Computed values

Crystal & Symmetry & System & Method & Result & measured \\
\hline
SnCuMg & No. 216 & neutral magnesium monovacancy (VMg), periodic cell with 24 atoms & r2SCAN & density of states within about 0.4 eV of the Fermi level 0.375 states/eV per atom & - \\
Sn2CuAu & No. 164 & - & PBEsol & lattice constant a 4.233 Å; lattice constant c 5.235 Å; density 10.18 g/cm³; mean distance to the nearest neighbour 2.669 Å; mean distance from Sn to its 6 nearest neighbours 2.774 Å & a = 4.26, c = 5.269 Å (single crystal, X-ray diffraction) \\
MgZn3O4 & Cmc21 & - & r2SCAN & volume 12 Å³/atom & - \\
NaO3Br & P213 & (001) surface, 10.0 Å film & r2SCAN & mean distance to the nearest neighbour 1.801 Å; distance between the film's outermost nuclei 9.371 Å; shortest distance between two atoms 1.646 Å & - \\